PBEsol run on ordered PbZr0.5Ti0.5O3 [No. 38], +2.25% biaxial strain in the (001) plane finished: theoretical band gap = 2.20 eV
PBEsol run on ordered SnS0.5Se0.5 [No. 59] (remark: without LO-TO splitting) finished: top optical phonon = 183 cm⁻¹
SevenNet-l3i5 (machine-learned potential) run on YInN2 [No. 166] finished: bulk modulus = 169 GPa
PBEsol run on PbMgSeTe [R3m] (remark: without LO-TO splitting) finished: top optical phonon = 202 cm⁻¹
PBEsol run on OsNBr [No. 187] finished: density of states within about 0.2 eV of the Fermi level = 0.849 states/eV per atom
PBEsol run on GeSi5 [No. 12], -1.5% uniaxial strain along [001] finished: energy relative to the unstrained cell = 2.840 meV/atom, uniaxial stress, positive in tension = -2.952 GPa
PBE run on MnFePtPd [Pmmm], on the lattice of MnFePtNi finished: mean distance to the nearest neighbour = 2.629 Å, mean distance from the Pd site to its 12 nearest neighbours = 2.647 Å
SevenNet-0 (machine-learned potential) run on Hg2BiBr [R3m] (remark: doubtful: it includes the strain energy of another functional's geometry) finished: energy of formation = -0.15 eV per atom
PBEsol run on K2NaAlF6 [Fm-3m], -2.25% biaxial strain in the (111) plane, other dimensions held finished: mean distance to the nearest neighbour = 2.048 Å, shortest distance from F to its first shell of neighbours = 1.808 Å, longest distance from F to its first shell of neighbours = 1.808 Å
PET-MAD-S 1.6 (machine-learned potential) run on ordered AlSe0.25S0.75 [No. 6] finished: lowest optical phonon at the zone centre (negative if imaginary) = 69.47 cm⁻¹
r2SCAN run on TaNbO5 [Cmmm] finished: lattice constant a = 7.414 Å, lattice constant b = 9.581 Å, lattice constant c = 7.415 Å, density = 4.462 g/cm³, mean distance to the nearest neighbour = 1.907 Å
rigid-ion Morse (force field) run on rock-salt MgO, +0.8% biaxial strain in the (001) plane finished: energy relative to the unstrained cell = 1.193 meV/atom, mean in-plane stress, positive in tension = 2.457 GPa
HSE06@PBE run on AlCl3, sheet, +1% biaxial strain in its plane finished: electron affinity = 2.11 eV
PBE run on ordered GaP0.25As0.75 [No. 156] finished: theoretical band gap = 0.42 eV [measured: GaP0.25As0.75 (alloy, F-43m): band gap 1.72 eV (film, photoluminescence)]
PBEsol run on HfTaCN [No. 156], on the lattice of HfWCN finished: mean distance to the nearest neighbour = 2.222 Å, mean distance from the Ta site to its 6 nearest neighbours = 2.211 Å
PBE run on WS2, 2D slab (remark: doubtful) finished: mean electron mass = 0.31 electron masses
r2SCAN run on rock-salt InSb, +1.5% biaxial strain in the (001) plane (remark: without LO-TO splitting) finished: top optical phonon = 114 cm⁻¹ [measured: unstrained InSb (F-43m): highest zone-centre phonon 179.5 cm⁻¹ (300 K, THz-TDS and far-FTIR reflectivity)]
PBEsol+D3(BJ) run on beta-MgCl2, +0.5% biaxial strain in the (0001) plane (remark: without LO-TO splitting) finished: top optical phonon = 368 cm⁻¹
PBEsol run on 2H-AgCoO2 [P63/mmc], +2.25% biaxial strain in the (0001) plane finished: lattice constant a = 2.907 Å, lattice constant c = 12.07 Å, density = 7.474 g/cm³, mean distance to the nearest neighbour = 1.960 Å, shortest distance from Co to its first shell of neighbours = 1.913 Å, longest distance from Co to its first shell of neighbours = 1.913 Å
PBEsol run on ordered Ga0.5Al0.5N [No. 156], +2.4% biaxial strain in the (0001) plane finished: volume = 11.3 Å³ per atom
LDA run on TaTiRu2 [P4/mmm], -1.5% biaxial strain in the (100) plane finished: theoretical band gap = 0.00 eV
LDA run on In3PAs2 [No. 44] finished: bulk modulus = 63 GPa
rev-vdW-DF2 run on ordered W0.5Mo0.5Se0.5Te1.5 [No. 156], -2.25% biaxial strain in the (0001) plane, other dimensions held finished: mean distance to the nearest neighbour = 2.660 Å, shortest distance from Te to its first shell of neighbours = 2.714 Å, longest distance from Te to its first shell of neighbours = 2.717 Å
rigid-ion Morse (force field) run on MgSiO3 ilmenite finished: shear modulus (Hill average) = 76.78 GPa, Young's modulus (Hill average) = 202.9 GPa, elastic constant C11 = 361.7 GPa, elastic constant C12 = 154.0 GPa, elastic constant C13 = 81.88 GPa, elastic constant C33 = 353.9 GPa [measured: shear modulus 132 GPa (ilmenite, 298 K, Voigt-Reuss-Hill average), C11 472 GPa (ilmenite structure, 298 K), C12 168 GPa (ilmenite structure, 298 K), C13 70 GPa (ilmenite structure, 298 K), C33 382 GPa (ilmenite structure, 298 K); MgSiO3 (phase not stated): Young's modulus 90 GPa (ceramic)]
PET-OMat-S (machine-learned potential) run on ordered Ba0.5Sr0.5HfO3 [No. 123], -1.5% biaxial strain in the (001) plane finished: energy relative to the unstrained cell = 7.764 meV/atom, mean in-plane stress, positive in tension = -5.922 GPa
SevenNet-0 (machine-learned potential) run on PdNiGe2 [No. 14] (remark: without LO-TO splitting) finished: top optical phonon = 226 cm⁻¹
PBEsol run on ScTiPt2 [No. 38] finished: density of states within about 0.2 eV of the Fermi level = 0.774 states/eV per atom, mean Fermi velocity = 3.191 10⁵ m/s
PET-OMat-S (machine-learned potential) run on BaCa2As2 [No. 164] finished: energy of formation = -1.17 eV per atom
PBEsol run on sidorenkite (Na3MnCPO7) finished: volume = 11.9 Å³ per atom [measured: volume 12.04 Å³/atom (diffraction)]
SevenNet-0 (machine-learned potential) run on NiBi2 [No. 12], -2.4% biaxial strain in the (001) plane, other dimensions held finished: energy relative to the unstrained cell = 10.64 meV/atom, mean in-plane stress, positive in tension = -3.248 GPa
EAM (force field) run on PtAgAu2 [P2/m] (remark: without LO-TO splitting) finished: top optical phonon = 172 cm⁻¹
PBEsol run on Sr2ScTaO6 [No. 15] finished: shortest distance from Sc to its first shell of neighbours = 2.080 Å, longest distance from Sc to its first shell of neighbours = 2.085 Å